First-principles data

LDA run on wurtzite LiCl finished: cell volume per atom = 19.1 Å3/atom [experimental value: LiCl (Fm-3m): volume = 17.00 Å³/atom (diffraction)]
PET-OMat-S (machine-learned potential) run on rhombohedral Li4AuCuSb2 in No. 160, +3% (0001) biaxial strain (remark: without LO-TO splitting) finished: highest optical phonon frequency at Γ = 367 1/cm
PBEsol run on cubic Mo3SiC4 in No. 215 finished: cell volume per atom = 12.0 Å3/atom
rev-vdW-DF2 run on monoclinic Ge4SSe3 in No. 6, under an applied pressure of 4 GPa finished: longest Ge bond length in the first coordination shell = 2.585 Å, (V − V_0)/V_0 = -9.575 %
PBE run on monoclinic MgZnW2O8 in No. 3 finished: reciprocal of the direction-averaged inverse hole effective mass = 2.411 mₑ
PBE run on full-Heusler MnCo2Ge finished: electronic DOS in a window of about ±0.2 eV centered on the Fermi energy = 0.333 states/eV per atom, average v_F = 4.952 10⁵ m/s, DOS spin polarization near E_F = 96.34 %, largest single-site spin moment (m_max) = 2.973 μ_B [experimental value: ordered moment = 3.61 μB (for Mn, spin moment, neutron scattering)]
SevenNet-l3i5 (machine-learned potential) run on hexagonal Ti3Co3GeSi2 in No. 189 finished: bulk modulus B = 156 GPa
r2SCAN run on monoclinic SnPbCd2Zn4Te8 in No. 6 finished: shortest Te–neighbor distance in the first coordination shell = 2.632 Å, longest Te bond length in the first coordination shell = 3.015 Å